Simulation summary

bismuth iron aluminum oxide Bi2FeAlO6 in R3 by mBJ (remark: not the ground state) → highest spin magnetic moment among all atomic sites 4.125 Bohr magnetons
FeCo2Ga2 intermetallic in Pmma by GGA-PBE → highest spin magnetic moment among all atomic sites 2.490 Bohr magnetons
W3MoCrN5 in P3m1 by LAK (remark: doubtful) → highest spin magnetic moment among all atomic sites 2.071 Bohr magnetons
sodium manganese gallium oxide Na2Mn3GaO8 in C2/c by PBE+U → highest spin magnetic moment among all atomic sites 3.920 Bohr magnetons
FePb2TaO6 in Fm-3m by LDA (VWN)+U (remark: doubtful) → highest spin magnetic moment among all atomic sites 4.242 Bohr magnetons [observed: FePb2TaO6 (alloy, R3m): ordered moment = 3.08 μB (for Fe, 10 K, neutron powder diffraction)]
CrNi2P2O8 in P21/c by r²SCAN → highest spin magnetic moment among all atomic sites 3.720 Bohr magnetons
GdAlO3 in Pm-3m by GGA-PBE → highest spin magnetic moment among all atomic sites 6.769 Bohr magnetons [observed: GdAlO3 (Pnma): ordered moment = 6.1 μB (for Gd, below 0.83 of the Néel temperature, neutron diffraction)]
Co3SnP4O16 in Pm by r²SCAN → highest spin magnetic moment among all atomic sites 3.060 Bohr magnetons
Mo2FeB2 (molybdenum iron boride) in Pmc21 by GGA-PBE → highest spin magnetic moment among all atomic sites 1.810 Bohr magnetons
Cr2OSI2 in Pmm2 by r2SCAN+rVV10 → highest spin magnetic moment among all atomic sites 3.105 Bohr magnetons
zirconium tantalum nickel silicide ZrTa2Ni3Si6 in Immm by GGA-PBE → highest spin magnetic moment among all atomic sites 0.000 Bohr magnetons
MnNi2TiO6 in R3 by GGA-PBE → highest spin magnetic moment among all atomic sites 2.123 Bohr magnetons